According to GFN1-xTB (tight binding), TaMo₃S₅Se₃ (Pm, monoclinic) has an atomic volume of 18 Å^3/atom.

According to PET-OMat-S+D3(BJ) (machine-learned potential), ordered WSe₁.₅S₀.₅ (Cm, monoclinic) (+1.5% (100) biaxial strain) has an atomic volume of 20 Å^3/atom.

According to PBEsol, Pb3Zn2S3Se2 (Cm) has an atomic volume of 26 Å^3/atom.

At the PET-OMat-S (machine-learned potential) level, ZrTi2PtSi4 (Pm) (-1.5% biaxial strain in the (001) plane) shows an atomic volume of 16 Å^3/atom.

At the PBE level, SrFeNO₂ (P4/mmm, tetragonal) (+2% (001) biaxial strain) shows an atomic volume of 12 Å^3/atom.

At the PBEsol level, Hf2CoNiSi2 (R3m) (-0.5% uniaxial strain along [0001]) shows an atomic volume of 16 Å^3/atom.

According to PBE, WVC₂ (P3m1, trigonal) has an atomic volume of 12 Å^3/atom.

At the PET-MAD-S 1.6 (machine-learned potential) level, ordered AgInS₀.₅Se₁.₅ (C2, monoclinic) (under uniaxial strain of -1.5% in the [100] direction) shows an atomic volume of 27 Å^3/atom.

At the PBEsol level, CuAl (P4/mmm) shows an atomic volume of 13 Å^3/atom. When CuAl (C2/m) is measured, the volume is 14.03 Å³/atom (diffraction).

At the SCAN level, wurtzite SiGe (P63mc) (+1.5% biaxial strain in the (0001) plane) shows an atomic volume of 22 Å^3/atom.

According to PET-OMat-S+D3(BJ) (machine-learned potential), ordered W₀.₅Mo₀.₅S₁.₇₅Se₀.₂₅ (P3m1, trigonal) (pressurized to 2 GPa) has an atomic volume of 17 Å^3/atom.

According to PET-OMAD-S (machine-learned potential), TaInS₂ (P6̄m2, hexagonal) (under uniaxial strain of +0.5% in the [11̄00] direction) has an atomic volume of 20 Å^3/atom.

According to PBE, VZr₂TaSi₄ (Pmm2, orthorhombic) has an atomic volume of 17 Å^3/atom.

At the r²SCAN level, K₄PbO₄ (P1̄, triclinic) (pressurized to 0.5 GPa) shows an atomic volume of 21 Å^3/atom. In the lab, K4PbO4 (P-1) at ambient pressure shows a volume of 20.79 Å³/atom (diffraction).

According to PBE, GaYN₂ (P3m1, trigonal) has an atomic volume of 15 Å^3/atom.

According to PET-OMAD-S (machine-learned potential), Au2Ag3Pd3In2 (Pm) (Pm order with 29% unlike pairs) has an atomic volume of 17 Å^3/atom.